Computed values

With PBE0, we obtain for Ba3NiTa2O9 (P-3m1) an ion-clamped dielectric constant of 4.30. With DFT (PBE), we obtain for LiMnO4P (Pnma, no. 62) an ion-clamped dielectric constant of 3.27. With RPBE, we obtain for columbite CaNb2O6 an ion-clamped dielectric constant of 4.52. Calculations on cubic F3MnRb (using the r2SCAN+U-optimized structure) with DFT (PBEsol) (remark: on the structure from r²SCAN+U) yield an ion-clamped dielectric constant of 2.76. In experiments on it, the electronic permittivity is 2.09 (single crystal, infrared reflectivity at room temperature). With BLYP, we obtain for the strontium niobium oxide Sr5Nb4O15 (P-3c1, no. 165) an ion-clamped dielectric constant of 4.74. Calculations on ceria (CeO2) (Fm-3m, no. 225) with r2SCAN meta-GGA yield an ion-clamped dielectric constant of 6.93. In experiments on CeO2 (Fm-3m), the electronic permittivity is 5.31 (single crystal, transmissivity and reflectivity). Calculations on B2CaO8Si2 (Pnma, no. 62) with HSE06 hybrid DFT yield an ion-clamped dielectric constant of 2.62. With PBEsol+U, we obtain for orthorhombic CuGeO3 (Pmma, no. 51) (remark: on the crystal relaxed again in that, with a U of 7 eV on Cu) an ion-clamped dielectric constant of 4.12. In experiments on it, the electronic permittivity is 3 (along y).